Calculated properties

| Compound | Symmetry | Case | measured | Theory | Remark | Result |
|---|---|---|---|---|---|---|
| La3NOS2 (100) | C2/m | t_film = 7.8 Å | - | HISS+SOC | - | E_vac − E_CBM 2.41 eV |
| SnGe | P3m1 | neutral point defect V_{Ge} (site 1 of 6), Ge-rich limit, 36-atom supercell | - | PBEsol | - | ΔE_f 1.48 eV |
| Hf4Nb3WC6 | P1 | - | - | r2SCAN | - | mass per unit volume 11.25 g/cc; average nearest-neighbor distance ⟨d_NN⟩ 2.177 Å; unit cell dimension a 5.617 Å; length of lattice vector b 6.351 Å; cell length c 6.352 Å; average distance between W and its 4 nearest neighbours 2.139 Å |
| Ti2Nb3CN4 | P-6m2 | neutral N vacancy (next to 3 Nb and 3 Ti), 40-atom cell | - | r2SCAN | - | mean outward displacement of first-shell atoms from the defect site 0.054 Å; largest displacement magnitude among host-lattice atoms 0.128 Å |
| Li4Ba4BiSb3 | I4mm | - | - | SevenNet-0 (machine-learned potential) | - | G_H 15.52 GPa; aggregate Young's modulus Y (VRH) 40.27 GPa; frequency of the highest optical mode at Γ in the computed cell 272.9 cm^-1; energy relative to the composition-weighted average of LiBaBi and LiBaSb in their P4/nmm forms 1.571 meV atom⁻¹; Voigt-Reuss-Hill Poisson ratio ν_VRH 0.297; isotropic aggregate V_P 3.259 km/s |
| ScCd3InO6 | R3m | Zn substituting for Cd (site 2 of 3), 1 in 12 | - | DD-RSH-CAM | - | computed largest spacing between adjacent energy levels near the Fermi level 2.781 eV; computed HOMO-LUMO energy gap ΔE_HL 2.781 eV |
| Pd4Pt4Si3Ge | I4mm | - | - | SOGGA | - | computed electronic band gap 0.00 eV |
| CsLiMgS2 | C2/m | neutral point defect V_{Cs}, vs. pure elements, 30 atoms/cell | - | r2SCAN | - | ΔE_f 3.93 eV |
| Mg3S2Se (100) | Immm | t_film = 7.4 Å | - | HSE06 | - | ionization potential (IP) 5.80 eV |
| Hf5S7Se3 | - | sheet | - | r²SCAN+rVV10 | - | ionization potential (IP) 6.32 eV |
| Zr4Co3RuSi4 | P-1 | - | - | PBEsol | doubtful: it relaxed to a cell whose proportions differ from the given one's by over 8% | isotropic aggregate V_P 6.915 km/s; transverse sound velocity v_t of the polycrystalline aggregate 3.949 km/s; Debye characteristic temperature from elastic data 532.3 K |
| RuAl2 | Fddd | Ga substituting for Al, 1 in 32 | undoped RuAl2 (Fddd): band gap 0.3 eV (polycrystal, 95% dense, Arrhenius fit of resistivity above 500 K) | HSE06 | - | computed largest spacing between adjacent energy levels near the Fermi level 0.591 eV; computed HOMO-LUMO energy gap ΔE_HL 0.591 eV |